Computed values

DFT (PBE) predicts that the (110) facet of LiPdAgIn intermetallic (F-43m) (thickness t = 9.0 Å) has a DOS within ~0.2 eV of E_F of 0.453 states/eV per atom.
DFT (PBEsol) gives a zirconium-on-scandium substitution (site 1 of 2) in h-MnO₃Sc (sublattice concentration 1/6) a DOS within ~0.4 eV of E_F of 0.220 states/eV per atom, a spin polarization near E_F of 11.68 %, a total magnetic moment per cell of 23.32 μ_B and a maximum spin magnetic moment on a single atom of 3.520 μ_B.
PET-OMat-S (machine-learned potential) gives MgSSeTe₂Zn₃ (Pm) a cell volume per atom of 26.5 Å3/atom.
optB88-vdW predicts that HfPt₂Se₅Te (Cm) has a cell volume per atom of 24.8 Å3/atom.
PBE+D3(BJ) predicts that a tellurium-on-selenium substitution (site 2 of 7) in Pt₃SSe₇Ti (Pm) (sublattice concentration 1/14) (remark: doubtful: it relaxed to a cell whose proportions differ from the given one's by over 8%) has a DOS within ~0.4 eV of E_F of 0.249 states/eV per atom.
SevenNet-l3i5 (machine-learned potential) gives an iron-on-tungsten substitution in TaWCo₆ intermetallic (P4/mmm) (sublattice concentration 1/4) a substitutional energy of -0.30 eV.
DFT (PBE) predicts that the lanthanum yttrium scandium oxide LaY₂ScO₆ (R3) has a volumetric mass density of 5.253 g/cm³, a mean nearest-neighbor separation of 2.191 Å, a lattice parameter a of 5.819 Å, a unit cell dimension c of 14.80 Å, an average distance from Y to its 6 nearest neighbors of 2.297 Å and an average distance from La to its 6 nearest neighbors of 2.481 Å.
DFT (PBEsol) predicts that a nitrogen-on-oxygen substitution (next to 1 Hf and 2 Zr) in hafnium zirconium titanium oxide HfZr₂TiO₈ (C222) (4.17% N-doped) has a calculated widest band gap in the vicinity of the Fermi level of 1.987 eV and a calculated HOMO-LUMO gap of 0.524 eV.
DFT (PBE) gives GaInO3 (R3c) a mean clamped-ion dielectric constant of 4.935 and a long-wavelength refractive index n_∞ averaged over polarisation directions of 2.221.
DFT (PBE) predicts that Si6CGe5 (Cm) has a volumetric mass density of 3.824 g/cm³, a mean nearest-neighbor separation of 2.262 Å, a lattice parameter a of 16.60 Å, a b of 3.808 Å, a unit cell dimension c of 7.673 Å and a lattice angle β of the conventional cell of 103.1 degrees.
DFT (PBEsol) gives the (010) surface of Ti9Se2 (Pbam) (23.0 Å film) a mean nearest-neighbor separation of 2.625 Å, a film thickness t from the outermost nuclear positions of 21.48 Å and a shortest interatomic distance of 2.566 Å.
GFN1-xTB (tight binding) gives the neutral silicon vacancy (site 3 of 8) in C₃GeSi₈ (P3m1) (36-atom host supercell) a DOS within ~0.4 eV of E_F of 0.158 states/eV per atom.
DFT (PBE) predicts that the tantalum tungsten nitride TaW₂N₃ (P-6m2) has a DOS within ~0.2 eV of E_F of 0.430 states/eV per atom, a Hill shear modulus of 174.9 GPa, a VRH-averaged elastic modulus E of 451.7 GPa, an elastic stiffness c11 of 628.7 GPa, an elastic stiffness c12 of 174.2 GPa and an elastic stiffness c13 of 240.6 GPa.
PBE0@PBE predicts that the (110) cubic boron arsenide surface (thickness t = 16.9 Å) has an EA of 4.08 eV.
HSE06 hybrid DFT predicts that BMgNaO₃ (C2/c) has a calculated widest band gap in the vicinity of the Fermi level of 5.663 eV and a calculated HOMO-LUMO gap of 5.663 eV.
revPBE predicts that the (110) sphalerite zinc selenide surface (thickness t = 11.8 Å) (remark: doubtful: it includes the strain energy of another functional's geometry) has a surface formation energy of 0.18 J/m2. As measured, it has a surface energy of 0.6 J/m² ((110) face, fracture energy, fracture experiments).
DFT (PBEsol) gives SrMg3Se4 (Pm-3m) a formation enthalpy of -1.33 eV atom⁻¹.
r²SCAN+D3(BJ) gives a neutral Zr vacancy (next to 2 S and 4 Se) in Zr2SSe3 (Cm) (36-atom cell, from the pure elements) (remark: doubtful: the cell, or its vacuum, may be too small for this result) a formation enthalpy of 8.44 eV.
DFT (PBEsol) gives a (110) film of ScS (about 9 Å thick, with Pb for the outermost Sc) a mean nearest-neighbor separation of 2.593 Å, a thickness between the outermost atoms of 9.367 Å and a nearest-neighbor distance between a substituted site and the rest of the film of 2.785 Å.
PET-OMAD-S (machine-learned potential) gives a tungsten-on-tantalum substitution in tantalum pentoxide (Cmmm) (sublattice concentration 1/8) a substitutional energy of 2.72 eV.
DFT (PBE) predicts that zircon-type yttrium arsenate (I4₁/amd) has a static dielectric constant κ of 10.4.
HSE06@PBE gives the (001) ordered Ge₀.₈Si₀.₂ surface (C2/m) (H-passivated thin film, t = 11.0 Å) a calculated direct gap E_g,dir of 1.831 eV. In experiments on Ge0.8Si0.2 (hexagonal (lonsdaleite, 2H) random alloy, P63/mmc), the band gap is 0.57 eV (nanostructure, 4 K, photoluminescence).
DFT (PBE) gives AsB₂N (C2/m) a DOS within ~0.4 eV of E_F of 0.142 states/eV per atom.
DFT-LDA predicts that the (001) facet of Ni₃Ga₂Sn₂ intermetallic (C2/m) (thickness t = 4.9 Å) (remark: doubtful: it includes the strain energy of another functional's geometry) has a surface formation energy of 1.02 J/m2.
DFT (PBE) gives the (100) AsIn₃NP surface (Imm2) (thickness t = 4.0 Å) an ionisation energy of 4.60 eV.
PET-MAD-S 1.6 (machine-learned potential) gives the (11-20) ordered Cd₀.₅Zn₀.₅Se surface (P3m1) (thickness t = 8.3 Å) a surface formation energy of 0.31 J/m2.
r2SCAN meta-GGA gives CuAl intermetallic (P4/mmm) (remark: doubtful: it includes the strain energy of another functional's geometry) a formation enthalpy of -0.16 eV atom⁻¹. In experiments on CuAl (η2, C2/m), the formation enthalpy is -39.9 kJ/mol, or -0.207 eV/atom.
DFT (PBE) predicts that the (11-20) BCV surface (P-6m2) (thickness t = 4.1 Å) (remark: doubtful: it includes the strain energy of another functional's geometry) has a surface formation energy of 1.56 J/m2.
AM05 predicts that the (0001) rhombohedral vanadium sesquioxide surface (thickness t = 7.2 Å) (remark: doubtful: it includes the strain energy of another functional's geometry) has a surface formation energy of 1.72 J/m2.
HSE06@PBE predicts that a two-dimensional (2D) nanosheet of alpha-lead(II) oxide (2 layers thick) has an ionisation energy of 5.02 eV.
DFT (PBEsol) gives IrCo6 (R-3) a total magnetic moment per atom of 1.35 Bohr magnetons per atom.
r2SCAN meta-GGA predicts that the (001) rock-salt tin selenide surface (Fm-3m) (thickness t = 15.0 Å) has a surface formation energy of 0.20 J/m2.